Calculations on Zr2N (P42/mnm, tetragonal) (-4.5% biaxial strain in the (001) plane) with r²SCAN yield a density of states within about 0.2 eV of the Fermi level of 0.517 states/eV per atom.
Calculations on TiCu (R-3m) with r²SCAN yield a density of states within about 0.2 eV of the Fermi level of 1.186 states/eV per atom.
Calculations on Ruddlesden–Popper Sr3Ti2O7 (I4/mmm) (-2.4% uniaxial strain along [110], other dimensions held) with optB88-vdW yield a hole mass (harmonic mean over directions) of 1.426 m_e.
With GGA-PBEsol, we obtain for ordered Sn0.5Si0.5O2 (Cmmm, orthorhombic) a shear modulus (Hill average) of 128.5 GPa, a Young's modulus (Hill average) of 327.7 GPa, a Poisson's ratio (Hill average) of 0.275, a longitudinal speed of sound in a polycrystal of 8.406 km/s and a transverse speed of sound in a polycrystal of 4.683 km/s.
With GGA-PBEsol, we obtain for an atomically thin sheet of ZnSn3O4 (remark: doubtful) an electron affinity of 2.8 eV.
With PET-MAD-S 1.6 (machine-learned potential), we obtain for Ti2N (R-3m) (remark: without LO-TO splitting) a top optical phonon of 612 cm⁻¹.
With mBJ, we obtain for ordered Sn0.25Si0.75O2 (C2, monoclinic) a mean electron mass of 1.21 electron masses.
Calculations on YScAl2N4 (Pmm2) (-2% biaxial strain in the (001) plane) with SevenNet-l3i5 (machine-learned potential) yield a volume of 11 Å³ per atom.
With GGA-PBEsol, we obtain for Li2Ni3SbO8 (R-3m, rhombohedral) a density of states within about 0.4 eV of the Fermi level of 0.402 states/eV per atom, a spin polarisation near the Fermi level of 87.48 % and a largest spin moment on one atom of 0.731 μB.
With GGA-PBEsol, we obtain for W2MoSi6 (C2/m) an energy of formation of -0.5 eV per atom.
With WC, we obtain for TaAs (I41md, tetragonal) (remark: doubtful: it includes the strain energy of another functional's geometry) an energy of formation of -0.6 eV per atom.
With r²SCAN+rVV10, we obtain for Li2SrTa2O7 (I4/mmm) a volume of 12 Å³ per atom. In experiments on it, the volume is 11.83 Å³/atom (diffraction).
Calculations on CoAg (P63/mmc, hexagonal) with PET-OMat-S (machine-learned potential) yield an energy of formation of 0.4 eV per atom.
Calculations on SnGeSi2O8 (Cmmm, orthorhombic) with HSE03 yield a computed band gap of 3.8 eV.
With PET-MAD-S 1.6 (machine-learned potential), we obtain for ordered In0.5Al0.5Te (R-3m, rhombohedral) a lowest optical phonon at the zone centre (negative if imaginary) of 51.59 cm⁻¹.
With rev-vdW-DF2, we obtain for rock-salt SnTe (Fm-3m, cubic) an energy of formation of -0.3 eV per atom. Experiment gives it a formation enthalpy of -61.1 kJ/mol (cubic).